rhombohedral LuPo2Tl(11-20) (R-3m, no. 166), film thickness 8.8 Å | DFT (PBEsol) | calculated smallest valence-to-conduction band gap at the same k-point 1.075 eV
SrSn2Te3 (P-3m1), (11-20) surface, 4.5 Å film | HSE06 hybrid DFT | calculated smallest valence-to-conduction band gap at the same k-point 2.321 eV
orthorhombic CoPS (Pmn21, no. 31) | DFT (PBEsol) (remark: doubtful: the gap is so narrow that the bands may be crossed or inverted) | calculated smallest valence-to-conduction band gap at the same k-point 0.922 eV
rhombohedral ordered Hg0.2Zn0.8S0.6Te0.4(11-20) (R3m, no. 160), film thickness 6.1 Å | HSE06 hybrid DFT | calculated smallest valence-to-conduction band gap at the same k-point 2.568 eV
CuAsO4 (I41md), (110) surface, 6.7 Å film | HSE06 hybrid DFT | calculated smallest valence-to-conduction band gap at the same k-point 1.616 eV
orthorhombic CdCl3FRb2 (Immm, no. 71) | HSE06 hybrid DFT | calculated smallest valence-to-conduction band gap at the same k-point 5.256 eV
orthorhombic Pd2S3 (Pmmn, no. 59), free-standing 2D crystal, 2L | HSE06+D3 | calculated smallest valence-to-conduction band gap at the same k-point 1.464 eV
orthorhombic ordered Hg0.5Zn0.5S (Pmc21, no. 26) | r2SCAN+D3(BJ)-ATM | calculated smallest valence-to-conduction band gap at the same k-point 1.003 eV
monoclinic CoPTe(001) (P21/c, no. 14), film thickness 11.5 Å | HSE06 hybrid DFT | calculated smallest valence-to-conduction band gap at the same k-point 0.404 eV
Pb4SnSSe4 (I4/m), (100) surface, 4.8 Å film | N12-SX | calculated smallest valence-to-conduction band gap at the same k-point 0.889 eV
monoclinic H3RbSi(001) (P21/m, no. 11), film thickness 13.2 Å | HISS+SOC | calculated smallest valence-to-conduction band gap at the same k-point 3.237 eV
hexagonal AgC2Li(11-20) (P-6m2, no. 187), film thickness 9.4 Å | HISS | calculated smallest valence-to-conduction band gap at the same k-point 3.215 eV
orthorhombic BeGeN2(100) (Pna21, no. 33), film thickness 7.7 Å | HISS | calculated smallest valence-to-conduction band gap at the same k-point 3.290 eV [lab value: bulk BeGeN2 (Pmc21): band gap = 4.9 eV (powder, diffuse reflectance)]
monoclinic ordered In0.2Al0.8P0.4As0.6(010) (Cm, no. 8), film thickness 8.0 Å | HISS | calculated smallest valence-to-conduction band gap at the same k-point 2.433 eV
CdHg4Se2Te3 (I-4m2), (100) surface, 9.0 Å film | HSEsol | calculated smallest valence-to-conduction band gap at the same k-point 1.203 eV
orthorhombic CsGaHg2Te4(001) (I222, no. 23), film thickness 18.9 Å | DFT (PBEsol) | calculated smallest valence-to-conduction band gap at the same k-point 1.274 eV
Cd3O2S (Cc), (010) surface, 11.3 Å film | HSEsol | calculated smallest valence-to-conduction band gap at the same k-point 1.619 eV
tetragonal AuCl6Cs2Cu(100) (I4/mmm, no. 139), film thickness 7.1 Å | r2SCAN meta-GGA | calculated smallest valence-to-conduction band gap at the same k-point 1.100 eV
monoclinic ordered Cd0.6Zn0.4S(100) (C2, no. 5), film thickness 13.4 Å | HISS | calculated smallest valence-to-conduction band gap at the same k-point 2.590 eV
Pb4CdS5 (Immm) | vdW-DF2 | calculated smallest valence-to-conduction band gap at the same k-point 0.923 eV
Zn6S5Te (C2) | DFT-LDA | calculated smallest valence-to-conduction band gap at the same k-point 1.385 eV
KAsF6 (R-3m) | rVV10 | calculated smallest valence-to-conduction band gap at the same k-point 5.364 eV
hexagonal AcAt3(0001) (P63/m, no. 176), film thickness 9.8 Å | r2SCAN meta-GGA | calculated smallest valence-to-conduction band gap at the same k-point 3.166 eV
tetragonal GaP (P42/mnm, no. 136) | DFT (PBEsol) | calculated smallest valence-to-conduction band gap at the same k-point 1.280 eV [lab value: GaP (sphalerite, F-43m): smallest direct gap = 2.9 eV]
monoclinic AuI3Na (C2/m, no. 12) | TPSS | calculated smallest valence-to-conduction band gap at the same k-point 0.575 eV
LiLa2NbO6 (P21/c), (010) surface, 8.6 Å film | HISS | calculated smallest valence-to-conduction band gap at the same k-point 5.528 eV
As2Li3Y, thin (10-10)-oriented layer, film thickness ~11 Å, plane indexed on the ordered lattice | HLE16 | calculated smallest valence-to-conduction band gap at the same k-point 0.839 eV
monoclinic CdFrI3(001) (C2/m, no. 12), film thickness 18.2 Å | HSE03 | calculated smallest valence-to-conduction band gap at the same k-point 3.806 eV
Ag2CdSiTe4 (I-42m), (100) surface, 6.3 Å film | HSE06 hybrid DFT | calculated smallest valence-to-conduction band gap at the same k-point 2.264 eV
ferruccite (BF4Na), (100) facet, film thickness 10.2 Å | HSE06@PBE | calculated smallest valence-to-conduction band gap at the same k-point 10.23 eV
LaFI2 (P63/mmc), sheet, 1 layer | HSE06+D3 | calculated smallest valence-to-conduction band gap at the same k-point 3.837 eV
Li2O (P42/mnm), (110) surface, 9.1 Å film | DFT (PBEsol) | calculated smallest valence-to-conduction band gap at the same k-point 2.069 eV